Calculated properties

Within HSE06+D3, rock-salt CsH (Fm-3m) is found to have a volume of 29.9 Å³/atom. Experimentally, CsH (Fm-3m) has a volume of 32.40 Å³/atom (diffraction). SiB6 (Pm-3m) was studied in rVV10, where its volume equals 10.2 Å³/atom. In the lab, it shows a volume of 10.06 Å³/atom (diffraction). MnP-type CoP was studied in B3LYP, where its volume equals 11.8 Å³/atom. In the lab, it shows a volume of 11.66 Å³/atom (diffraction). Bi2MnTe4 (R-3m) was studied in r²SCAN+D4, where its volume equals 32.2 Å³/atom. As measured, it has a volume of 31.69 Å³/atom (diffraction). Within B3LYP, AlNdGe (I4₁md) is found to have a volume of 22.9 Å³/atom. Within revPBE+D3, antifluorite Mg2Ge (Fm-3m) is found to have a volume of 20.7 Å³/atom. Within optB86b-vdW, monoclinic LiBO₂ is found to have a volume of 9.2 Å³/atom. In experiments on it, the volume is 9.26 Å³/atom (diffraction). akimotoite (MgSiO₃) (R-3) was studied in SCAN, where its volume equals 8.7 Å³/atom. In experiments on it, the volume is 8.75 Å³/atom (diffraction). Within HSE06 hybrid DFT, Al₂CuO₄ spinel is found to have a volume of 9.4 Å³/atom. When it is measured, the volume is 9.33 Å³/atom (diffraction). cubic BaSnO3 (Pm-3m) was studied in DFT (PBE), where its volume equals 14.6 Å³/atom. Measurements on it find a volume of 13.87 Å³/atom (diffraction). layered perovskite Nb₂Sr₂O₇ (Cmc2₁) was studied in DFT-LDA, where its volume equals 13.3 Å³/atom. Experiment gives it a volume of 13.58 Å³/atom (diffraction). Within DFT-LDA, monoclinic HfO₂ (P2₁/c) is found to have a volume of 11.1 Å³/atom. As measured, HfO2 (P21/c) has a volume of 11.53 Å³/atom (diffraction).